DFT results

r2SCAN+D3(BJ) gives trigonal ZnAl$_{2}$GeO$_{6}$ in P$\bar{3}$m1, No. 164 a lattice constant a of 2.964 Å, a lattice constant c of 13.74 Å, a density of 4.576 g/cm³ and a mean distance to the nearest neighbour of 1.829 Å.
DFT-PBEsol predicts that MnPd5Bi in P4/mmm (spins parallel) has a lattice constant a of 3.914 Å, a lattice constant c of 7.662 Å, a density of 11.26 g/cm³ and a mean distance to the nearest neighbour of 2.725 Å.
Measurements on Pt3Te4 (R-3m) at ambient pressure find a = 3.987, c = 35.361 Å (powder X-ray diffraction). DFT-r2SCAN predicts that mitrofanovite Pt3Te4 in R-3m (at 1 GPa) has a lattice constant a of 4.000 Å, a lattice constant c of 36.19 Å, a density of 10.88 g/cm³, a mean distance to the nearest neighbour of 2.644 Å, a shortest distance from Pt to its first shell of neighbours of 2.609 Å and a longest distance from Pt to its first shell of neighbours of 2.738 Å.
When Ca3Ti2O7 (Cmc21) is measured, a = 19.528 Å (single crystal, 300 K, synchrotron X-ray scattering, on the paper's own axes). When Ca3Ti2O7 (Cmc21) at ambient pressure is measured, the density is 3.75 g/cm³ (annealed at 1200 C). DFT-r2SCAN gives orthorhombic Ca$_{3}$Ti$_{2}$O$_{7}$ in Cmc2$_{1}$, No. 36 (at 5 GPa) a lattice constant a of 19.31 Å, a lattice constant b of 5.364 Å, a lattice constant c of 5.393 Å, a density of 3.900 g/cm³, a mean distance to the nearest neighbour of 2.019 Å and a shortest distance from O to its first shell of neighbours of 1.920 Å.
In experiments on unstrained NaMgSb (P4/nmm), a = 4.653 Å. DFT-PBEsol gives tetragonal NaMgSb in P4/nmm, No. 129 (-2% uniaxial strain along [110]) a lattice constant a of 4.587 Å, a lattice constant c of 7.649 Å, a density of 3.490 g/cm³, a mean distance to the nearest neighbour of 2.979 Å, a shortest distance from Na to its first shell of neighbours of 3.168 Å and a longest distance from Na to its first shell of neighbours of 3.950 Å.
DFT-r2SCAN predicts that Sc4Hf2TlIn in P4/mmm (-0.75% biaxial strain in the (001) plane) has a lattice constant a of 3.283 Å, a lattice constant c of 33.87 Å, a density of 7.789 g/cm³, a mean distance to the nearest neighbour of 3.130 Å, a shortest distance from Hf to its first shell of neighbours of 3.161 Å and a longest distance from Hf to its first shell of neighbours of 3.283 Å.
DFT-r2SCAN predicts that rhombohedral Sn$_{2}$Ge$_{2}$Si$_{3}$ in R3m, No. 160 (-1.6% biaxial strain in the (0001) plane) has a lattice constant a of 4.057 Å, a lattice constant c of 71.27 Å, a density of 4.580 g/cm³, a mean distance to the nearest neighbour of 2.446 Å, a shortest distance from Ge to its first shell of neighbours of 2.376 Å and a longest distance from Ge to its first shell of neighbours of 2.626 Å.
DFT-r2SCAN gives orthorhombic BaPbSn$_{2}$O$_{6}$ in Pmm2, No. 25 (-4.5% biaxial strain in the (010) plane) a lattice constant a of 3.935 Å, a lattice constant b of 8.496 Å, a lattice constant c of 3.934 Å, a density of 8.559 g/cm³, a mean distance to the nearest neighbour of 2.134 Å and a shortest distance from Pb to its first shell of neighbours of 2.545 Å.